First-principles data

According to DFT (PBEsol), K2SnCl6 (space group P21/c) (+0.8% biaxial strain in the (010) plane) (remark: doubtful) has a harmonic average of the effective mass of holes over crystal directions of 2.815 m₀. At the PBE+D3(BJ) level, MoWS<sub>2</sub>Se<sub>2</sub> (space group P-6m2) shows an average volume per atom of 18.5 Å³ per atom. According to DFT (PBE), Mo<sub>3</sub>Ag (space group Pm-3m) has a minimum optical phonon frequency ω<sub>min</sub> at the Γ point (imaginary modes negative) of 141.5 cm^-1. According to DFT (PBEsol), RhAl<sub>5</sub> (space group Amm2) (uniaxially strained by +3% along [010]) has a maximum distance from Al to its first-shell neighbors of 3.052 angstrom and a mean ε<sub>trans</sub> of -0.657 %. At the DFT (PBEsol) level, TaN (space group P6<sub>3</sub>/mmc) shows an average DOS within approximately ±0.2 eV of the Fermi level of 0.173 states/eV per atom and a mean Fermi speed of 4.138 10⁵ m/s. At the DFT (PBEsol) level, SbNbO<sub>4</sub> (space group P4/mmm) shows an average volume per atom of 11.0 Å³ per atom. Experiment gives SbNbO4 (Pna21) a volume of 13.47 Å³/atom (diffraction). According to DFT (PBEsol), AgAuS (space group Fddd) (+2.4% biaxial strain in the (001) plane) has a maximum distance from S to its first-shell neighbors of 2.309 angstrom and an out-of-plane strain normal to (001) of -3.821 %. According to DFT (r2SCAN), GeSi3O8 (space group C2/m) (-1% uniaxial strain along [001]) has a harmonic average of the effective mass of holes over crystal directions of 1.240 m₀. According to SevenNet-0 (machine-learned potential), Sc<sub>3</sub>GaH<sub>12</sub> (space group R-3m) has a formation energy per atom of -0.15 eV per atom. According to MACE-MPA-0+D3(BJ) (machine-learned potential), MgZnO<sub>2</sub> (space group P-6m2) has an average volume per atom of 11.3 Å³ per atom. According to optB88-vdW, Mg2BiTe2 (space group P63/mmc) has an average DOS within approximately ±0.2 eV of the Fermi level of 0.826 states/eV per atom. At the MEAM (force field) level, TiN (under biaxial strain of -2% in the (001) plane) shows an average volume per atom of 9.2 Å³ per atom. As measured, unstrained TiN (Fm-3m) has a volume of 9.51 Å³/atom (diffraction). At the DFT (r2SCAN) level, Sr<sub>3</sub>GeSe (space group P3m1) shows an average volume per atom of 34.9 Å³ per atom. At the GW (G₀W₀@LDA) level, HfSSe (space group P3m1) shows a theoretical minimum direct energy gap of 2.256 eV. At the WC level, ScVSiGe (space group Pmc2<sub>1</sub>) shows an average DOS within approximately ±0.2 eV of the Fermi level of 0.403 states/eV per atom. At the PET-OMat-S (machine-learned potential) level, Co<sub>6</sub>Mn (space group P-3m1) shows a minimum optical phonon frequency ω<sub>min</sub> at the Γ point (imaginary modes negative) of 36.33 cm^-1. At the SevenNet-l3i5 (machine-learned potential) level, FeRu (space group P4/mmm) (remark: without LO-TO splitting) shows an ω<sub>max</sub>(Γ) of 303 cm^-1. At the AIREBO (force field) level, C (space group R-3m) (R-3m (form 1) before relaxation) (remark: doubtful: it includes the strain energy of another functional's geometry) shows an E − E(P63/mmc) of 0.84 meV/atom. At the DFT (PBE) level, CoCrGe2 (space group P21) (-1% uniaxial strain along [001]) shows a cell parameter a of 4.757 angstrom, a lattice parameter b of 4.653 angstrom, a unit-cell edge length c of 4.709 angstrom, a density of 8.162 g/cm3, an average nearest-neighbor distance of 2.393 angstrom and a shortest bond length from Co to its first coordination sphere of 2.367 angstrom. At the DFT (PBEsol) level, RbOs2O6 (space group Fd-3m) (+1.5% uniaxial strain along [001]) shows a density of 7.100 g/cm3, an average nearest-neighbor distance of 2.049 angstrom, a shortest bond length from Os to its first coordination sphere of 1.907 angstrom, a maximum distance from Os to its first-shell neighbors of 1.919 angstrom and a mean ε<sub>trans</sub> of -0.422 %. At the DFT (LDA) level, RuHfBa2O6 (space group P4/mmm, No. 123) (biaxially strained by +1.6% in the (001) plane) (remark: not the ground state) shows an average DOS within approximately ±0.2 eV of the Fermi level of 0.521 states/eV per atom and a highest spin magnetic moment among all atomic sites of 0.002 Bohr magnetons. At the DFT (LDA) level, RuTaO4 (space group Cmmm) shows an average volume per atom of 10.8 Å³ per atom. According to HSE06@PBE, Ga2AlAs3 (space group Imm2) (+0.8% uniaxial strain along [010]) has a theoretical electronic band gap of 1.56 eV. At the DFT (r2SCAN) level, CrMoN<sub>2</sub> (space group P-3m1) (remark: doubtful) shows an average DOS within approximately ±0.2 eV of the Fermi level of 0.653 states/eV per atom and a mean Fermi speed of 4.485 10⁵ m/s.